In the lab, GaSe0.5S0.5 (alloy, layered hexagonal, P63/mmc) shows a highest zone-centre phonon of 340 cm⁻¹ (Raman spectroscopy).
Task: estimate the BEEF-vdW result for ordered GaSe₀.₅S₀.₅ (P3m1, trigonal) (remark: without LO-TO splitting).
Answer: highest optical phonon frequency at Γ 321 cm^-1